DFT results

ZnBi2 (No. 164), +3.6% [1-100]/[0001] shear strain; OFR2; calculated band gap: 0.00 eV
GST124, 2D sheet, uniaxially strained by +2% along a shortest lattice vector, transverse dimensions unchanged; MACE-MPA-0 (machine-learned potential); E(ε) − E(0): 1.792 meV per atom; uniaxial membrane stress (negative in compression): 1.229 N/m
double perovskite Ba2MgUO6, (111) biaxial strain, ε_∥ = +3%, ε_⊥ = 0; r2SCAN (remark: without LO-TO splitting); ω_max(Γ): 709 cm-1; vs measured: unstrained Ba2MgUO6 (Fm-3m): highest zone-centre phonon 753 cm⁻¹ (powder, Raman)
Y4PSe2S (No. 10); MACE-MPA-0 (machine-learned potential); volume per atom: 23.1 A^3/atom
Rh2Al2Si (P-3m1); r2SCAN; density of states within about 0.2 eV of the Fermi energy: 0.366 states/eV per atom; Hill shear modulus: 78.48 GPa; E_Hill: 205.8 GPa; C11: 279.1 GPa; C12: 153.1 GPa; C13: 117.6 GPa
IrPtGe2Si2 (No. 166); LDA; calculated band gap: 0.00 eV
copper(I) dicyanamide (No. 63), +3.6% [001]/[100] shear strain; r2SCAN+D3(BJ); mean NN distance: 1.293 Å; shortest Cu–neighbor distance in the first coordination shell: 1.797 Å; longest Cu–X distance (X = first-shell neighbor): 1.797 Å
C10H14O4Pt (P-1), -2.4% biaxial strain in the (001) plane, other dimensions held; HSE06+D3; mean NN distance: 1.170 Å; shortest Pt–neighbor distance in the first coordination shell: 1.975 Å; longest Pt–X distance (X = first-shell neighbor): 1.981 Å
Co9Cu5 (No. 38), ε_biax = +1.2% in the (001) plane; PBEsol; unit-cell parameter a: 4.066 Å; b-axis length: 17.41 Å; cell length c: 4.292 Å; mass density: 9.272 g/cc; mean NN distance: 2.453 Å; shortest Cu–neighbor distance in the first coordination shell: 2.459 Å
Ca2AgSbS4 (Imma), Imma order with 62% unlike pairs; PBEsol; volume per atom: 21.3 A^3/atom
Ge3Sn2C3 (P-6m2); HSE06; calculated band gap: 0.00 eV
Ce2CuO4 (I4/mmm); LDA (remark: doubtful: it includes the strain energy of another functional's geometry); E_f: -2.95 eV per atom
HfRhGe (No. 62); HISS; calculated band gap: 0.00 eV
SrAg2Te2 (C2/c); HISS; incompressibility: 33 GPa
NaBaCoH6 (No. 216), +3.38% [110]/[001] shear strain; PBEsol; E(ε) − E(0): 0.582 meV per atom; shear stress τ: 0.465 GPa
CoNi2Ga (No. 123), ε_biax = -1% in the (001) plane; SevenNet-l3i5 (machine-learned potential); E(ε) − E(0): 1.354 meV per atom; avg. in-plane stress (+ = tension): -1.949 GPa